DFT results

Task: estimate the r2SCAN result for Ba substituting for Cs (next to 6 H) in Cs3H2Br in P-3m1 (1 in 12) (remark: doubtful).
Answer: M_tot per cell 0.222 μ_B and maximum site-projected spin moment 0.004 μ_B

Task: estimate the BEEF-vdW result for W substituting for Zr in Ca4Zr3TaN8 in R-3m (1 in 6) (remark: doubtful: it includes the strain energy of another functional's geometry).
Answer: ΔE_sub 3.7 eV

Task: estimate the PET-MAD-S 1.6 (machine-learned potential) result for LiGaS2 in I-42d.
Answer: volume 20 Å^3/atom
Experimentally, LiGaS2 (Pna21) has a volume of 20.01 Å³/atom (diffraction).

Task: estimate the HISS result for the (110) surface of Gd2AgZn in P4/mmm (5.1 Å film).
Answer: magnetic moment per atom 4.1 μB per atom

Q: What does r2SCAN+D3(BJ) give for the neutral point defect V_Rb in RbNaZnS2 in C2/c (pure-element reservoirs, 30-atom supercell)?
A: The E_form is 3.6 eV.

Q: What does PBEsol give for the neutral point defect V_Pt in Mo6PtAl in P-4m2 (cell size N_atoms = 32)?
A: The average DOS within approximately ±0.4 eV of the Fermi level is 0.734 states/eV per atom.

Q: What does HSE06 give for the neutral point defect Cr_P (site 1 of 3) in La2CrIr3P4 in P-4m2 (cell size N_atoms = 30) (remark: not the ground state)?
A: The average DOS within approximately ±0.4 eV of the Fermi level is 0.289 states/eV per atom, the spin polarisation in the vicinity of the Fermi level is -8.68 %, the M_tot per cell is 11.62 μ_B and the maximum site-projected spin moment is 3.299 μ_B.

Q: What does MACE-MPA-0 (machine-learned potential) give for a (100)-oriented surface of Na2CdTiO4 in I-4 (slab thickness = 5.1 Å)?
A: The specific surface energy is 0.7 J/m2.

Q: What does r2SCAN give for MnIr7 in I4/mmm?
A: The unit-cell parameter a is 5.418 Å and the cell parameter along the c axis is 7.687 Å.

Q: What does r2SCAN give for the point defect Mg_Ag in Rb2AgFeF6 in Fm-3m (1/4 substitution) (remark: not the ground state; doubtful)?
A: The M_tot per cell is 19 μ_B.

Q: What does PBEsol give for the neutral point defect V_In (site 2 of 2) in In3Ga5Sb8 in P-4m2 (cell size N_atoms = 32)?
A: The calculated E_LUMO − E_HOMO is 0.000 eV.

Task: estimate the HSE12 result for a (110)-oriented surface of CoPt2Ge4 in C2/m (slab thickness = 9.5 Å) (remark: doubtful: it includes the strain energy of another functional's geometry).
Answer: specific surface energy 1.2 J/m2

Task: estimate the HSE06 result for the neutral point defect V_Zn (site 2 of 6) in Zn6S4SeTe in Cm (cell size N_atoms = 36).
Answer: mean radial shift ⟨Δr⟩ of the defect's first neighbours (negative if inward) -0.283 Å and displacement d_max of the most displaced host atom 0.567 Å

Task: estimate the HSE06 result for a (010) film of Ga2PAs (about 14 Å thick ({11-20} on the underlying hexagonal axes), with N for the outermost As).
Answer: E_vac − E_CBM 3.9 eV

Q: What does PBEsol give for the neutral point defect V_Fr in Fr2HCl in R-3m (cell size N_atoms = 28)?
A: The calculated largest gap near EF is 2.818 eV and the calculated E_LUMO − E_HOMO is 0.000 eV.

Q: What does r2SCAN+rVV10 give for Sb2AsTeS in C2/m (remark: doubtful: it includes the strain energy of another functional's geometry)?
A: The energy of mixing ΔE_mix (reference states: Sb2AsS2 and Sb2AsTe2, both in space group C2/m) is 1.444 meV per atom.

Task: estimate the HSE06 result for the point defect As_Te in CdAlSbTe in R3m (1/7 substitution).
Answer: calculated largest gap near EF 1.621 eV and calculated E_LUMO − E_HOMO 0.000 eV

Q: What does MS0 give for the neutral point defect V_Ca in CaMoSiO5 in C2/c (cell size N_atoms = 32)?
A: The maximum site-projected spin moment is 1.439 μ_B.

Q: What does PBEsol give for the neutral point defect V_Si (12-fold site) in Mn6B2Si in Immm (pure-element reservoirs, 36-atom supercell) (remark: doubtful: the cells may be in different spin or electronic states, so their differences needn't come from the stated change)?
A: The E_form is 3.3 eV.

Q: What does PBEsol give for the neutral point defect V_S (5-fold site) in K2CaSn2S4 in C2/m (cell size N_atoms = 27)?
A: The calculated largest gap near EF is 0.988 eV and the calculated E_LUMO − E_HOMO is 0.988 eV.

Task: estimate the LDA result for Si3C2Ge in Cm (remark: doubtful: it includes the strain energy of another functional's geometry).
Answer: ΔEf 0.3 eV per atom

Q: What does PBEsol give for the (100) surface of HoAgTe2 in P-421m (3.5 Å film)?
A: The specific surface energy is 0.6 J/m2.

Q: What does HSE06+SOC give for a neutral Li vacancy in Li2MgI4 in Cmmm (42-atom cell)?
A: The calculated largest gap near EF is 3.674 eV.

Task: estimate the PBEsol result for a (010)-oriented surface of Ga3AlAs2Sb2 in Cm (slab thickness = 8.4 Å).
Answer: ionization potential 4.8 eV

Q: What does r2SCAN give for GaO in Immm?
A: The compression modulus is 110 GPa.

Task: estimate the r2SCAN result for Fe substituting for Mg in MgLa2GeO6 in R-3 (1 in 4).
Answer: calculated E_LUMO − E_HOMO 1.038 eV

Task: estimate the r2SCAN result for the point defect Zn_Ge (site 3 of 3) in Sr4SiGe3 in Pmm2 (1/12 substitution).
Answer: unit-cell parameter a 4.174 Å, b-axis lattice constant 4.819 Å, cell parameter along the c axis 11.40 Å, doped-site bond distance d_avg, averaged over the 2 nearest neighbours 2.607 Å and volume change per atom 0.575 %

Task: estimate the r2SCAN result for the neutral point defect Cd_Te (site 6 of 6) in Cd8SSeTe6 in Cm (cell size N_atoms = 32).
Answer: mean radial shift ⟨Δr⟩ of the defect's first neighbours (negative if inward) -0.116 Å and displacement d_max of the most displaced host atom 0.980 Å

Q: What does r2SCAN+D3(BJ) give for Hf3S3Se2Te in R3?
A: The CBM effective mass is 0.56 m0.

Task: estimate the HSE12s result for a (010)-oriented surface of Sc3Rh in Pnma (slab thickness = 8.4 Å).
Answer: electron work function 3.0 eV

Task: estimate the HSE06 result for Ra2Na3AgSi2S8 in P2 (remark: doubtful: it includes the strain energy of another functional's geometry).
Answer: energy of mixing ΔE_mix (reference states: RaAg2SiS4 and RaNa2SiS4, both in space group I222) 0.392 meV per atom

Q: What does GLLB-SC give for ε-InSe in P-6m2?
A: The CBM effective mass is 0.12 m0.
In the lab, InSe (phase not stated) shows an electron mass of 0.143 m_e.